Calculations on Cd2Zn2Hg2S3Se3 (space group P1) (P1 order with 75% unlike pairs) with Stillinger-Weber (force field) yield a bulk modulus of 64 GPa.
With SOGGA, we obtain for eta-AuSn4 (space group No. 68) (+6.75% shear deformation between [100] and [010]) a density of states within about 0.2 eV of the Fermi level of 0.436 states/eV per atom.
With r2SCAN+rVV10, we obtain for Ni2Se3 (space group No. 166) a volume of 16.9 Å³ per atom.
With DFT (PBEsol), we obtain for Cs2TlCrF6 (space group No. 225) a bulk modulus of 41 GPa.
Calculations on Sr2AuP (space group No. 160) with PET-OMat-S (machine-learned potential) (remark: without LO-TO splitting) yield a highest zone-center phonon of 207 cm⁻¹.
With hybrid DFT (HSE06), we obtain for ordered ZrRhSb0.25As0.75 (space group No. 215) a lattice constant a of 6.103 Å, a density of 8.203 g/cm³, a mean distance to the nearest neighbour of 2.632 Å, a shortest distance from Sb to its first shell of neighbours of 2.675 Å and a longest distance from Sb to its first shell of neighbours of 2.675 Å.
With DFT (PBEsol), we obtain for CsCaSbCl6 (space group P312) a shear modulus (Hill average) of 4.39 GPa, a Young's modulus (Hill average) of 11.86 GPa, an elastic constant C11 of 24.70 GPa, an elastic constant C12 of 16.13 GPa and an elastic constant C13 of 9.81 GPa.
With MS2, we obtain for NiIr5 (space group No. 65) a density of states within about 0.2 eV of the Fermi level of 1.262 states/eV per atom.
Calculations on Ba2PtCoSb2 (space group P-6m2) with DFT (PBEsol) yield a lowest optical phonon at the zone centre (negative if imaginary) of 36.86 cm⁻¹.
Calculations on C8H4N2 (space group No. 14) with GAM (remark: doubtful: it includes the strain energy of another functional's geometry) yield a formation energy of 0.04 eV per atom.
With DFT (PBEsol), we obtain for FeCo2NiPd (space group No. 1) a density of 9.786 g/cm³ and a mean distance to the nearest neighbour of 2.446 Å.
Calculations on ordered Sn0.5Ge0.5SSe (space group No. 8) with PET-MAD-S 1.6+D3(BJ) (machine-learned potential) (remark: without LO-TO splitting) yield a highest zone-center phonon of 343 cm⁻¹.
Calculations on La4CoNi3O10 (space group No. 2) with hybrid DFT (HSE06) yield a calculated band gap of 2.81 eV.
With SevenNet-0+D3(BJ) (machine-learned potential), we obtain for hexagonal GaS a volume of 21.2 Å³ per atom. Experiment gives GaS (P63/mmc) a volume of 21.57 Å³/atom (diffraction).
Calculations on PdAgSn6 (space group No. 2) with SOGGA yield a density of states within about 0.2 eV of the Fermi level of 0.425 states/eV per atom.
With mBEEF, we obtain for Mn3Ge (space group No. 221) (remark: doubtful) a volume of 12.2 Å³ per atom.